Simulation summary

compound	symmetry	system	functional	remark	calculated band gap [eV]	experiment
delafossite PdRhO$_2$	-	(10$\bar{1}$0) face, 4.4 Å film	HISS	-	0.0	bulk PdRhO2 (R-3m): band gap = 0 eV (metallic, no gap)
PdMo$_2$Hf$_3$	Cmmm	(010) face, 13.7 Å film	HSE06	-	0.0	-
rock-salt KBr	-	-	mTASK	-	9.4	band gap = 7.4 eV
PtSrBaGe	R3m	(11$\bar{2}$0) face, 8.8 Å film	HSE12s	-	0.0	-
Cr2Rh5	-	(001) film, about 10 Å thick ({11-23} on the underlying hexagonal axes), with Au for the outermost Rh	GGA-PBEsol	doubtful	0.0	-
Ga$_4$NiCo$_2$Ir	R$\bar{3}$m	(11$\bar{2}$0) face, 4.1 Å film	PBEsol+DMFT	-	0.0	-
Rb2CuVS4	Fddd	(010) surface, 9.9 Å film	HSE12s	-	1.6	-
Pb$_3$TeO$_4$I$_2$	Amm2	(010) face, 5.7 Å film	HSE06	-	2.9	-
Co$_5$Ir$_4$	I4/mmm	(110) face, 11.0 Å film	HISS	-	0.0	-
Al$_2$BaO$_4$	Ama2	-	M05-2X	-	8.4	Al2BaO4 (P63): optical gap = 6.5 eV (roughly, at 10 K, by ultraviolet excitation spectroscopy, on a powder)
AlB$_3$As$_4$	R3m	(11$\bar{2}$0) face, 3.5 Å film	HSE06	-	2.2	-
Ru$_2$Y$_4$Mg$_3$	P2/m	(110) face, 6.8 Å film	HSE06	-	0.0	-
Hf2Ni2Ga	-	(101) film, about 12 Å thick (on the ordered crystal's own axes)	HSEsol	-	0.0	-
Ta2Te3	P21/m	-	optB88-vdW	-	0.0	-
CaYCu2Ge2	#164	(11-20)-oriented surface, 4.2 Å film	r²SCAN	-	0.0	-
CoZrHfSi$_2$	C2/m	(010) face, 3.8 Å film	HSE06	-	0.0	-